1. InScZr$_{6}$ (space group P$\bar{6}$m2): r²SCAN maximum ρλ over the transport axes 60.0 ×10⁻¹⁶ Ω m²
2. GaAlP2 (space group P-4m2): r2SCAN shifted to the HSE06 gap refractive index in the long-wavelength limit 2.84, high-frequency dielectric constant 8.09, index of refraction n for 589 nm light 3.08, optical birefringence (λ → ∞) 0.004, birefringence value (Δn) at λ = 589 nm 0.005, energy at which direct absorption first reaches 1 per micrometre 2.64 eV
3. F$_{12}$K$_{3}$Mn$_{2}$Rb (space group P$\bar{4}$m2): HSE06 calculated E$_{gap}$ 5.8 eV
4. Tl2YScS4 (space group P2/m): r2SCAN+rVV10 ΔE$_{f}$ -1.7 eV per atom
5. CaSnCl6 (space group C2/m): r2SCAN+rVV10 shifted to the HSE06 gap RI at 589 nm (along b) 1.82, n (λ = 589 nm, E at 31° to c) 1.83, real part of the refractive index at 589 nm with the electric field 47° off the a axis 1.83
6. BaCa$_{2}$Mg$_{2}$Sn$_{2}$ (space group R$\bar{3}$m): r²SCAN L* value 77, a* value -5, b* value -5, CIELAB chroma C* 7
7. AuCa$_{2}$Pd$_{2}$ (space group Immm): r²SCAN compression modulus 77 GPa
8. PdTc$_{3}$ (space group P6$_{3}$/mmc): r²SCAN nearest-neighbour spacing d(Tc–Tc) 2.60 Å, d$_{NN}$(Tc–Pd) 2.75 Å
9. Cs4Ni3F10 (space group Cmce): r2SCAN+U mean atomic volume 18 Å³ per atom [observed: volume 18.05 Å³/atom (293 K, diffraction)]
10. B$_{2}$Mo$_{2}$Ru$_{5}$Si (space group P4/mbm): r²SCAN shear modulus 183 GPa, Young's modulus E 460 GPa, Poisson's ratio 0.26, density 10.2 g/cm³, bulk modulus 317 GPa, universal anisotropy index A^U 0.09
11. La$_{4}$MgMo$_{2}$O$_{12}$ (space group P$\bar{1}$): r2SCAN+U calculated min. direct gap 1.57 eV
12. trititanium pentaoxide (space group P2/c): r2SCAN+U shifted to the HSE06 gap calculated absorption onset energy minus bandgap 0.13 eV, energy at which direct absorption first reaches 10 per micrometre 1.88 eV, optical absorption coefficient for vertical transitions at a wavelength of 589 nm 24 per μm, η$_{max}$ of an ideal 0.5 μm thick solar cell (direct transitions only) 25.2 %
13. Cl$_{4}$F$_{2}$Rb$_{2}$U (space group C2/m): r2SCAN+U m*$_{DOS}$ (electrons) 19 mₑ, effective density of states at the conduction band edge at 300 K 2.1e+21 per cm³, energy difference from the first conduction band to the next with the same spin 0.00 eV, energy of the opposite-spin conduction band minimum above the CBM 0.66 eV, hole effective mass m$_{h}$* 12 mₑ, hole density-of-states effective mass 5.7 mₑ
14. CoFeGaNb (space group F$\bar{4}$3m): r²SCAN mean atomic volume 13 Å³ per atom
15. CoNi$_{2}$Pt (space group I$\bar{4}$m2): r²SCAN abs. cross section per particle volume (small sphere in water, 400–700 nm) 11 μm²/μm³, abs. cross section per particle volume (small sphere in water, 700–1350 nm) 3.8 μm²/μm³
16. AgCoSe$_{4}$ (space group P2/m): r²SCAN ΔE$_{f}$ -0.2 eV per atom